Calculations on Hf2BiNaO6 (R3, No. 146) (under uniaxial strain of +3% in the [11-20] direction) with r²SCAN+D3(BJ)-ATM yield a computed Eg of 3.72 eV.

Calculations on Zn2La3Ge (Cmmm, No. 65) with hybrid DFT (HSE06) yield a computed Eg of 0.00 eV.

With r²SCANh, we obtain for ordered AgIn0.5Ga0.5Se2 (I-42m, No. 121) a computed Eg of 0.86 eV. In experiments on AgIn0.5Ga0.5Se2 (alloy, I-42d), the band gap is 1.4 eV (optical transmission edge).

With hybrid DFT (HSE06), we obtain for cubic perovskite MoBaO3 (Pm-3m, No. 221) (uniaxially strained by -3% along [111], zero transverse strain) a computed Eg of 0.00 eV.